First-principles data

Within HSE06@PBE, orthorhombic zinc germanium dinitride (space group #33) (-3% isotropic strain within the (001) plane) is found to have a computed band gap of 3.24 eV. In the lab, unstrained ZnGeN2 (Pna21) shows a band gap of 3.2 eV.
Within PBE+D3(BJ), W3NbS3Se5 (space group #8) is found to have a computed band gap of 0.00 eV.
Within r²SCAN, ordered Hf0.5Ti0.5NbCN (space group #156) (under uniaxial strain of -1% in the [11-20] direction) is found to have a computed band gap of 0.00 eV.
Within PBEsol, Li2FeO3 (space group C2/m) (+2% biaxial strain in the (001) plane, other dimensions held) is found to have a computed band gap of 0.00 eV.
Cu4Hf3Ge2 (space group #189) (under uniaxial strain of +3.6% in the [11-20] direction) was studied in PBE, where its computed band gap equals 0.00 eV.
NiCo2Rh (space group #25) (under uniaxial strain of -2.4% in the [010] direction) was studied in PBEsol, where its computed band gap equals 0.00 eV.
Within PBE+D3(BJ), beta-ReCl4 (space group P2/c) (+2% uniaxial strain along [001]) is found to have a computed band gap of 0.30 eV.
ordered Mo0.5W0.5SSe (space group #187) (+1.5% equibiaxial strain in (0001), other strain components zero) was studied in GW (G0W0 from PBE) (remark: doubtful), where its computed band gap equals 1.02 eV. When Mo0.5W0.5SSe (alloy, P63/mmc) is measured, the optical gap is 1.74 eV (nanostructure, UV-Vis absorbance).
Within PBE0@PBE, hexagonal GST147 (remark: doubtful: the step to a band edge, which was taken from another method's bands, may not hold here) is found to have a computed band gap of 0.72 eV. Measurements on GeSb4Te7 (amorphous) find an optical gap of 0.5 eV (film, optical transmission).
Within PBEsol, ilmenite CdSnO3 (space group R-3) is found to have a computed band gap of 1.04 eV. Experimentally, it has a band gap of 3.07 eV (ilmenite).
ordered In0.75Ga0.25Te0.5Se0.5 (space group #22) ([001] axis strained by +2%, remaining dimensions unchanged) was studied in rev-vdW-DF2 (remark: doubtful: the gap is so narrow that the bands may be crossed or inverted), where its computed band gap equals 0.08 eV.
CoFe2Mn2 (space group #8) (+1.2% isotropic strain within the (001) plane) was studied in PBEsol (remark: doubtful), where its computed band gap equals 0.00 eV.